Computed values

crystal	symmetry	case	method	volume per atom [Å³/atom]	measured
rhombohedral CdZnNI	No. 160	-	DFT-PBE	19.9	-
cubic CaZrO3	Pm-3m	at 1.5 GPa	rigid-ion Morse (force field)	13.9	CaZrO3 (Pm-3m) at ambient pressure: volume 12.99 Å³/atom (diffraction)
Cu2AuAg	Pmm2	-	DFT-PBEsol	14.4	-
rhombohedral RbAuC₂N₂	No. 148	+0.8% biaxial strain in the (0001) plane	PET-OMat-S (machine-learned potential)	27.8	unstrained RbAuC2N2 (C2/c): volume 22.07 Å³/atom (diffraction)
monoclinic sodium chromite	No. 12	-3% biaxial strain in the (001) plane	DFT-PBEsol	9.6	-
rhombohedral Sc₂In₃Al₂N₇	No. 160	+0.5% uniaxial strain along [0001]	PET-OMat-S (machine-learned potential)	11.3	-
orthorhombic Ti₂W₅	No. 69	-	DFT-PBEsol	15.7	-
sigma-phase Ta₂Al	-	at 10 GPa	PET-OMAD-S (machine-learned potential)	15.8	-
tetragonal BaFCl	No. 129	-	DFT-PBEsol	22.5	volume 23.25 Å³/atom (diffraction)
InGaAl2P4	P3m1	-	PW91	22.2	-
monoclinic InGaPAs	No. 8	-0.75% biaxial strain in the (001) plane	PET-MAD-S 1.6 (machine-learned potential)	24.0	-
orthorhombic TiV	No. 65	-	r²SCAN+D3(BJ)	14.7	-